DFT results

orthorhombic intermetallic YPt4Al (Cmmm) by DFT (r2SCAN) → calculated band gap with spin-orbit coupling 0.00 eV
V3W (P4/mmm) by DFT (r2SCAN) → calculated band gap with spin-orbit coupling 0.00 eV
tetragonal barium magnesium platinum antimonide Ba2MgPt3Sb4 (P-4m2) by r²SCAN+rVV10 → calculated band gap with spin-orbit coupling 0.00 eV
TaPtCu4 (F-43m) by DFT (r2SCAN) → calculated band gap with spin-orbit coupling 0.00 eV
Ni2PtCu2Zn2 (C2/m) by DFT (r2SCAN) → calculated band gap with spin-orbit coupling 0.00 eV
orthorhombic intermetallic La3Pt4Ga4 (Immm) by DFT (r2SCAN) → calculated band gap with spin-orbit coupling 0.00 eV
orthorhombic intermetallic NbRhIr4 (Cmmm) by DFT (r2SCAN) → calculated band gap with spin-orbit coupling 0.00 eV
trigonal TaTeSe (P3m1) by r²SCAN+rVV10 → calculated band gap with spin-orbit coupling 0.00 eV
monoclinic hafnium aluminum silicide Hf2Al6Si (C2/m) by DFT (r2SCAN) → calculated band gap with spin-orbit coupling 0.00 eV
monoclinic intermetallic WNi2Rh2 (C2/m) by DFT (r2SCAN) → calculated band gap with spin-orbit coupling 0.00 eV
monoclinic platinum gallium silicide Pt8GaSi2 (C2/m) by DFT (r2SCAN) → calculated band gap with spin-orbit coupling 0.00 eV
tetragonal intermetallic Tb2Pd2Pb (P4/mbm) by DFT (r2SCAN) (remark: 4f levels left out) → calculated band gap with spin-orbit coupling 0.00 eV
orthorhombic gold indium sulfide AuIn4S3 (Pmmn) by hybrid DFT (HSE06) → calculated band gap with spin-orbit coupling 0.00 eV
URhIn5 (P4/mmm) by DFT (r2SCAN) → calculated band gap with spin-orbit coupling 0.00 eV; vs experiment: band gap 0 eV (metallic, no gap)
tetragonal manganese palladium platinum arsenide MnPdPt4As (P4/mmm) by DFT (r2SCAN) → calculated band gap with spin-orbit coupling 0.00 eV
monoclinic thallium gallium chromium telluride Tl3GaCr2Te6 (C2/m) by r²SCAN+rVV10 → calculated band gap with spin-orbit coupling 0.00 eV